DFT results

Q: What does r2SCAN meta-GGA give for ZrO2 [P42/nmc]?
A: The volume is 11.3 Å³/atom.
As measured, it has a volume of 11.16 Å³/atom (diffraction).

Q: What does GFN1-xTB (tight binding) give for Al<sub>2</sub>Ga<sub>6</sub>PAs<sub>7</sub> [No. 8]?
A: The bulk modulus is 56 GPa.

Q: What does DFT-LDA give for the (11-20) surface of CdHgSTe [P3m1] (4.4 Å film)?
A: The conduction band minimum below the vacuum level is 3.79 eV.

Q: What does r2SCAN meta-GGA give for C incorporated on the Al sublattice (CAl) in Re<sub>3</sub>Al [No. 63] (site fraction 1/6)?
A: The unit cell dimension a is 2.851 angstrom, the b-axis lattice constant is 10.56 angstrom, the lattice parameter c is 7.524 angstrom, the mean distance between the dopant and its 10 nearest neighbours is 2.538 angstrom and the volume change per atom is -3.526 %.

Task: estimate the HSE06@PBE result for the (010) surface plane of scotlandite (PbSO<sub>3</sub>) (10.8 Å thin film).
Answer: VBM depth below vacuum 6.88 eV

Task: estimate the DFT (PBE) result for MgLa2TiO6 [P21/c] (remark: doubtful: it includes the strain energy of another functional's geometry).
Answer: formation energy per atom -3.18 eV per atom

Task: estimate the PBE+D3(BJ) result for P substituting for O in CdIn2O4 [I41/amd] (1 in 16).
Answer: theoretical widest DOS gap near the Fermi level E<sub>F</sub> 0.220 eV and theoretical energy of the lowest unoccupied state relative to the highest occupied state 0.000 eV

Task: estimate the DFT-LDA result for InGaSe2 [R3m].
Answer: lowest Γ-point phonon frequency excluding acoustic modes (imaginary reported as negative) 45.92 1/cm

Task: estimate the DFT-LDA result for the (110) surface plane of fcc Au (17.2 Å thin film).
Answer: density of electronic states g(E) within roughly 0.2 eV on either side of the Fermi level 0.300 states/eV per atom

Q: What does WC give for the (11-20) surface plane of ZnGePAs [No. 160] (6.0 Å thin film)?
A: The workfunction is 5.11 eV.

Task: estimate the DFT-LDA result for Na<sub>2</sub>Ga<sub>3</sub> [No. 139].
Answer: volume 21.8 Å³/atom

Task: estimate the DFT (PBEsol) result for the (11-20) surface plane of wurtzite AlN [No. 186] (4.7 Å thin film) (remark: doubtful: it includes the strain energy of another functional's geometry).
Answer: γ<sub>surf</sub> 2.47 J m⁻²

Q: What does MACE-MPA-0 (machine-learned potential) give for the (100) surface of CoPtGeSi [P21] (8.9 Å film)?
A: The γ<sub>surf</sub> is 0.83 J m⁻².

Task: estimate the DFT-LDA result for a 2D slab of BiSbSe<sub>3</sub> [No. 160] (2L).
Answer: VBM depth below vacuum 5.67 eV

Q: What does rev-vdW-DF2 give for SnPb<sub>3</sub>O<sub>4</sub> [No. 107]?
A: The theoretical min. direct gap is 1.888 eV.

Task: estimate the HSE06+D3(BJ)-ATM result for Al3GaPAs2Sb [Cm].
Answer: theoretical bandgap 1.18 eV